Calculated properties

According to PBE+U, a (110)-oriented rutile titanium dioxide surface (13.0 Å film) has an E_vac − E_VBM of 7.22 eV. Measurements on the (110) surface of TiO2 (P42/mnm) find an ionisation energy of 8.2 eV ((110) face).
At the DFT-PBE level, the (100) surface of ZrTiSi2 [Pmn21] (5.6 Å film) shows a mean nearest-neighbour distance of 2.503 angstrom, a height difference between the highest and lowest nuclei in the film of 3.920 angstrom and a minimum atomic pair distance r_min of 2.396 angstrom.
At the PBE+D2 level, a (110)-oriented L10 NiZn surface (11.5 Å film) shows a DOS within ~0.2 eV of EF of 0.441 states/eV per atom.
According to DFT-PBE, BiInO3 [R32] has a calculated largest Eg near the Fermi energy of 1.766 eV and a calculated energy separation between the highest filled and lowest empty states of 1.766 eV.
At the hybrid DFT (HSE06) level, a (11-20)-oriented CuPt-ordered In2SbAs surface [R3m] (4.4 Å film) shows an E_vac − E_VBM of 5.31 eV.
At the PBE+D3(BJ) level, a sheet of SnGeBi4Te8 [Cm] (1 layer) (remark: doubtful) shows an E_vac − E_VBM of 5.07 eV.
According to DFT-PBEsol, HfFePb [P-62m] has a DOS within ~0.4 eV of EF of 0.875 states/eV per atom, a spin polarisation near the Fermi level of -12.62 % and a largest single-site spin moment (m_max) of 1.644 μ_B.
At the PET-OMat-S (machine-learned potential) level, ZnSiN2 (zinc silicon nitride) [P3m1] shows a frequency of the lowest Γ-point optical mode (negative values denote imaginary frequencies) of 169.8 1/cm.
At the DFT (r2SCAN) level, pyrochlore lanthanum stannate shows a calculated largest Eg near the Fermi energy of 3.523 eV and a calculated energy separation between the highest filled and lowest empty states of 3.523 eV. When it is measured, the band gap is 4.5 eV (pyrochlore).
According to DFT (r2SCAN), LiAgReI6 [R3] has a magnetic moment of 0.33 μB per atom.
At the LAK level, a neutral Te vacancy in a sheet of GeTe (germanium telluride) (36-atom cell) shows an electron affinity of 3.76 eV.
At the DFT-PBEsol level, a neutral Si vacancy in MoGeSi [Pnma] (24-atom cell) shows a mean outward relaxation of the nearest neighbours around the defect of 0.010 angstrom and a maximum host-atom displacement of 0.095 angstrom.
At the AM05 level, the (110) surface of TiTaSi4 [F222] (6.2 Å film) (remark: doubtful: it includes the strain energy of another functional's geometry) shows a γ_surf of 2.87 J m-2.
At the DFT (LDA) level, a (11-20)-oriented BaTlSiH surface [P3m1] (11.3 Å film) (remark: doubtful: it includes the strain energy of another functional's geometry) shows a γ_surf of 0.81 J m-2.
At the DFT-PBEsol level, Al5P3As2 [R3m] shows a hole effective mass (harmonic mean over directions) of 0.340 m_e, a modulus of rigidity (Hill average) of 43.13 GPa, an E_Hill of 109.8 GPa, an elastic stiffness constant C11 of 146.9 GPa and an elastic stiffness constant C12 of 52.26 GPa.
At the DFT-PBE level, a neutral Ga interstitial in Ga2AlAs3 [Imm2] (30-atom cell) shows a calculated largest Eg near the Fermi energy of 0.628 eV and a calculated energy separation between the highest filled and lowest empty states of 0.000 eV.
At the DFT-PBE level, a (110)-oriented chalcopyrite copper indium sulfide surface (7.9 Å film) shows an electron affinity of 4.43 eV. Measurements on CuInS2 (chalcopyrite, I-42d) find an electron affinity of 4.04 eV.
According to DFT (LDA), a neutral C-on-Ge antisite defect (next to 3 C) in Ge3C [R3m] (28-atom cell, Ge-rich) (remark: doubtful: it includes the strain energy of another functional's geometry) has a formation energy of 2.01 eV.
At the MACE-MPA-0 (machine-learned potential) level, a neutral Sn vacancy in a sheet of SnS2 (tin disulfide) (36-atom cell, Sn-rich) shows a formation energy of 3.59 eV.
At the hybrid DFT (HSE06) level, a sheet of alpha-GeSe [Pnma] (5 layers) shows an E_vac − E_VBM of 4.84 eV. In the lab, GeSe (orthorhombic layered, Pnma) shows an ionisation energy of 5.48 eV (XPS).
According to MEAM (force field), the (110) surface of FeAl [Pm-3m] (8.1 Å film) has a γ_surf of 1.67 J m-2.
According to PET-MAD-S 1.6 (machine-learned potential), the (110) surface of zinc-blende AlAs [F-43m] (6.0 Å film) has a γ_surf of 0.88 J m-2.
According to DFT-PBEsol, a neutral Te vacancy (site 1 of 7) in WMo3SeTe7 [P3m1] (36-atom cell, from the pure elements) (remark: doubtful: it includes the strain energy of another functional's geometry) has a formation energy of 2.25 eV.
According to DFT-PBEsol, millerite (nickel(II) sulfide) [R3m] has an a-axis length of 9.409 angstrom, a unit-cell parameter c of 3.093 angstrom, a density of 5.720 g/cc, a mean nearest-neighbour distance of 2.211 angstrom and a minimum atomic pair distance r_min of 2.211 angstrom. In the lab, NiS (R3m) shows a = 9.616, c = 3.152 Å (millerite) and a density of 5.374 g/cm³ (rhombohedral, calculated from X-ray cell).
According to PW91, a (10-10)-oriented Hf2CN surface [R-3m] (5.5 Å film) has a DOS within ~0.2 eV of EF of 0.528 states/eV per atom.
At the HSE06@PBE level, the (110) surface of Ta2O5 (tantalum pentoxide) [Cmmm] (11.1 Å film) shows a calculated band gap Eg of 4.17 eV. Experimentally, bulk Ta2O5 (phase not stated) has a band gap of 3.9 eV.
At the DFT-PBE level, Ta3Nb3V2N8 [P3m1] shows a DOS within ~0.4 eV of EF of 0.130 states/eV per atom.
According to DFT (LDA), Ta replacing Zr (site 1 of 2) in ZrSiC2 [P3m1] (1 in 8) (remark: doubtful) has a cell spin magnetic moment of 0.457 μ_B and a largest single-site spin moment (m_max) of 0.024 μ_B.
At the DFT-PBE level, NaO3Cl [P21/m] (remark: doubtful: it includes the strain energy of another functional's geometry) shows an E_form of -0.64 eV/atom. In experiments on NaO3Cl (P213), the formation enthalpy is -365.8 kJ/mol, or -0.7583 eV/atom (298 K).
According to DFT (LDA), a (010)-oriented TiGeSi surface [C2/c] (12.5 Å film) has a work function of 4.79 eV.
At the DFT (r2SCAN) level, the (11-20) surface of SnGeSeTe [R3m] (8.4 Å film) shows an E_vac − E_VBM of 4.95 eV.
According to PET-MAD-S 1.6 (machine-learned potential), Ga replacing In in Sc6In2CN [Fm-3m] (1 in 8) has a substitutional energy of 0.04 eV.